Computed values

Cs2ThCl4IBr [Cm] | PBEsol | V/N: 37 Å³/atom
Au2AgIn [P4/mmm] | r²SCAN+D3(BJ) | V/N: 18 Å³/atom
SrAg2 [C2/m] | PBEsol | V/N: 25 Å³/atom [measured: SrAg2 (Imma): volume = 25.57 Å³/atom (diffraction)]
InTe (indium monotelluride) [Cm] | r²SCAN+D3(BJ) | V/N: 36 Å³/atom [measured: InTe (Fm-3m): volume = 29.22 Å³/atom (diffraction)]
Ga3N2As [P3m1], -1% biaxial strain in the (10-10) plane | PET-MAD-S 1.6 (machine-learned potential) | V/N: 14 Å³/atom
CuAu-ordered InGaP2 [P-4m2], +1% uniaxial strain along [001] | MACE-MPA-0 (machine-learned potential) | V/N: 24 Å³/atom
Sb2Te3 (antimony(III) telluride) [C2/m] | rVV10 | V/N: 35 Å³/atom [measured: Sb2Te3 (R-3m): volume = 31.97 Å³/atom (302 K, diffraction)]
PtS (platinum(II) sulfide) [P42/m] | r2SCAN | V/N: 17 Å³/atom [measured: PtS (P42/mmc): volume = 18.36 Å³/atom (diffraction)]